Simulation summary

Crystal  Symmetry  System  Functional  Remark  Result  measured
hcp Ag  P63/mmc  -  MACE-MPA-0 (machine-learned potential)  without LO-TO splitting  highest zone-center phonon 146 cm-1  -
ordered Hf0.5Zr0.5O2  No. 65  -  DFT-r2SCAN  -  calculated band gap 4.20 eV  -
ordered Sn0.125Si0.875  No. 146  6 GPa  DFT-PBEsol  -  lattice constant a 9.428 Å; lattice constant c 5.595 Å; density 3.647 g/cm³; mean distance to the nearest neighbour 2.349 Å; shortest distance from Si to its first shell of neighbours 2.302 Å; longest distance from Si to its first shell of neighbours 2.765 Å  -
In3NP2  No. 156  -  DFT-PBEsol  -  shear modulus (Hill average) 30.98 GPa; Young's modulus (Hill average) 81.96 GPa; elastic constant C11 120.0 GPa; elastic constant C12 53.93 GPa; elastic constant C13 49.54 GPa; elastic constant C33 150.5 GPa  -
Zn2PBr  No. 160  -  PBEsol+D3(BJ)  doubtful: it includes the strain energy of another functional's geometry  formation energy -0.37 eV/atom  -
barium yttrium tantalum fluoride (Ba2YTaF12)  No. 21  +1% strain applied along the [010] axis  HSE06@PBE  -  calculated band gap 7.35 eV  -
CdZnSSe  P3m1  at 4 GPa  PBE+D3(BJ)  -  calculated band gap 0.77 eV  Cd0.5Zn0.5S0.5Se0.5 (wurtzite, P63mc): band gap = 2.43 eV (film, 300 K, optical transmission)
Co  Fm-3m  -2.4% biaxial strain in the (001) plane  DFT-r2SCAN  -  density of states within about 0.2 eV of the Fermi level 0.672 states/eV per atom; mean Fermi velocity 5.257 10⁵ m/s; spin polarisation near the Fermi level -63.07 %; largest spin moment on one atom 1.879 μB; energy relative to the unstrained cell 11.80 meV/atom; mean in-plane stress, positive in tension -7.108 GPa  Co (cubic close-packed (fcc), nanocrystalline, Fm-3m): ordered moment = 1.8 μB (film, 21.6 nm, for Co, 300 K, SQUID magnetometry)
cadmium zinc sulfide (CdZn2S3)  No. 44  +1% biaxial strain parallel to (100)  HSE06@PBE  -  calculated band gap 2.45 eV  -
intermetallic Lu2Mn5Zn12  No. 166  -  DFT-PBE  -  lattice constant a 8.799 Å; lattice constant c 13.20 Å  -
TaNbP2  Imm2  -0.5% uniaxial strain along [100]  DFT-PBE  -  volume 15.9 Å³/atom  -
ordered Hg0.5Cd0.5S0.5Te0.5  No. 160  -  DFT-PBE  -  density 6.243 g/cm³; mean distance to the nearest neighbour 2.657 Å; lattice constant a 4.458 Å; lattice constant c 43.82 Å; mean distance from the Cd site to its 4 nearest neighbours 2.733 Å  -
In5PAs4  R3m  -  DFT-r2SCAN  -  density 5.378 g/cm³; mean distance to the nearest neighbour 2.617 Å; lattice constant a 4.292 Å; lattice constant c 52.53 Å; mean distance from the In site to its 4 nearest neighbours 2.628 Å  -
ordered Sn0.5Ge0.5  No. 186  +1.6% [11-20] uniaxial strain, lateral dimensions fixed  DFT-PBE  -  calculated band gap 0.00 eV  -
SnGeO3  No. 38  -  MACE-MPA-0 (machine-learned potential)  -  lowest optical phonon at the zone centre (negative if imaginary) -238.8 cm⁻¹  -
ferrous chloride  -  isolated sheet, keeping the FeBr2 lattice  MS2  -  calculated band gap 0.00 eV  -
ordered Mo0.25W0.75  No. 225  -1% biaxial strain parallel to (001)  PET-MAD-S 1.6 (machine-learned potential)  -  volume 15.7 Å³/atom  -
W2TeO9  Cmmm  -  DFT-PBEsol  doubtful: it includes the strain energy of another functional's geometry  formation energy -1.74 eV/atom  -
YScGaN3  P3m1  -  DFT-PBE  -  electron effective mass 0.37 m_e  -
KInOS  No. 25  -  MACE-MPA-0 (machine-learned potential)  -  volume 24.7 Å³/atom  -
Hf2ZrSe4Te2  No. 156  -1% biaxial strain parallel to (0001)  optB88-vdW  -  density of states within about 0.2 eV of the Fermi level 0.195 states/eV per atom  -
ordered InSe0.75S0.25  No. 156  P3m1 ordering, 17% unlike pairs  PBE+D3(BJ)  -  volume 28.4 Å³/atom  -
Nb5Si3  I4/mcm  -  rev-vdW-DF2  -  calculated band gap 0.00 eV  band gap = 0 eV (metallic, no gap)
TiV2MoN4  P3m1  P3m1 order with 4% unlike pairs  DFT-PBE  -  density of states within about 0.4 eV of the Fermi level 0.431 states/eV per atom  -
ordered Cd0.5Zn0.5Al2O4  No. 216  -  MACE-MPA-0+D3(BJ) (machine-learned potential)  -  lowest optical phonon at the zone centre (negative if imaginary) 156.3 cm⁻¹  -
ordered HfS0.25Se1.5Te0.25  No. 6  +2.4% biaxial strain parallel to (001)  PET-MAD-S 1.6+D3(BJ) (machine-learned potential)  -  energy relative to the unstrained cell 11.27 meV/atom; mean in-plane stress, positive in tension 2.802 GPa  -
Sr2RuNbO6  P4/mmm  at 1.5 GPa  DFT-PBEsol  -  lattice constant a 5.577 Å; lattice constant c 3.963 Å; density 6.266 g/cm³; mean distance to the nearest neighbour 2.127 Å; shortest distance from Sr to its first shell of neighbours 2.789 Å; longest distance from Sr to its first shell of neighbours 2.796 Å  -
Ge5SiN8  I-4  -  PET-OMAD-S+D3(BJ) (machine-learned potential)  -  elastic constant C44 152.9 GPa  -
Li9P2N  No. 166  -1.5% biaxial strain parallel to (10-10)  DFT-PBEsol  -  hole mass (harmonic mean over directions) 0.933 m_e; energy relative to the unstrained cell 2.199 meV/atom; mean in-plane stress, positive in tension -1.484 GPa  -
lanthanum bismuth aluminum oxide (LaBiAl2O6)  No. 123  keeping the LaYAl2O6 lattice  DFT-PBE  -  electron effective mass 0.42 m_e  -
LaCrTeO6  P-31m  -  DFT-r2SCAN  -  magnetic moment 0.26 μB/atom  -
trigonal tellurium  -  -  DFT-PBE  -  lattice constant c 5.960 Å; density 6.056 g/cm³  a = 4.45, c = 5.91 Å (298 K), density = 6.25 g/cm³ (metallic, 293 K)